DFT results

## cubic Ge$_{5}$Sb$_{3}$ (Pm$\bar{3}$m)
GGA-PBEsol results
mean density of states in a window of roughly ±0.4 eV centred on E$_{F}$: 0.487 states/eV per atom
highest Γ-point phonon frequency of the simulation cell: 159.1 cm^-1

## tetragonal Ta$_{2}$Se (P4/nmm), uniaxial [100] strain of +1.6%
r²SCAN results
calculated VBM–CBM gap: 0.0 eV
lab value: unstrained Ta2Se (P4/nmm): band gap = 0 eV (a metal, no gap)

## monoclinic Hf$_{3}$N$_{2}$ (C2/m)
rVV10 results
mean density of states in a window of roughly ±0.4 eV centred on E$_{F}$: 0.352 states/eV per atom
highest Γ-point phonon frequency of the simulation cell: 502.4 cm^-1

## tetragonal FeBe$_{3}$ (P4/mmm), uniaxial [110] strain of +0.8%
rev-vdW-DF2 results
remark: not the ground state
average volume per atom: 8 Å³ per atom